Calculated properties

Mg2Y2O5 [P63/mmc]; vdW-DF2 (remark: doubtful: it includes the strain energy of another functional's geometry); formation enthalpy: -3.49 eV/atom
TaFeBa2O6 [P4/mmm, no. 123], lattice parameters set to Sr2FeTaO6 values; r2SCAN meta-GGA; average distance from each atom to its closest neighbor: 2.116 Å; Ba-site bond length averaged over the 12 nearest neighbours: 2.828 Å
GeO2 [I4/m, no. 87]; r2SCAN meta-GGA; electron band mass: 0.34 m_e
ScCuSe2 [P3m1, no. 156]; r2SCAN meta-GGA; volume: 21.0 Å³/atom
moncheite (PtTe2), +2% (0001) biaxial strain, out-of-plane dimension fixed; DFT (PBEsol); near-Fermi-level density of states (DOS, window half-width ≈ 0.2 eV): 0.428 states/eV per atom; Fermi-surface average of vF: 5.320 10⁵ m/s; E(ε) − E(0): 12.00 meV atom⁻¹; ⟨σ∥⟩ (tension positive): 4.021 GPa
Fe3Ge [Fm-3m, no. 225]; HLE17; net spin moment: 1.77 Bohr magnetons per atom [measured: saturation moment per atom 1.323 μB (saturation magnetisation)]
CsCoS2 [R3m], on the lattice of CsIrS2; r2SCAN meta-GGA; stiffness matrix element C13: 19.71 GPa; stiffness matrix element C33: 103.7 GPa; stiffness matrix element C44: 29.21 GPa; νH: 0.201; longitudinal sound velocity vl (polycrystalline): 4.418 km/s; polycrystalline shear wave velocity: 2.704 km/s
VNbMn2O8 [P2/m, no. 10]; DFT (PBEsol); calculated density: 5.328 g/cm³; average distance from each atom to its closest neighbor: 1.916 Å; a-axis lattice constant: 4.534 Å; lattice constant b: 2.890 Å; lattice parameter c: 9.081 Å; conventional-cell β: 90.82 °
ScZn2LiO4 [Aem2, no. 39]; r2SCAN meta-GGA; formation enthalpy: -2.36 eV/atom
AlW2VC2 [P63/mmc, no. 194]; DFT (PBEsol); near-Fermi-level density of states (DOS, window half-width ≈ 0.4 eV): 0.677 states/eV per atom
Kr [Fm-3m, no. 225]; MS1 (remark: doubtful: it includes the strain energy of another functional's geometry); energy relative to hcp: 0.43 meV atom⁻¹
ZnLiPd2Pt4Mg8 [P2/m, no. 10]; PET-MAD-S 1.6 (machine-learned potential); bulk modulus: 86 GPa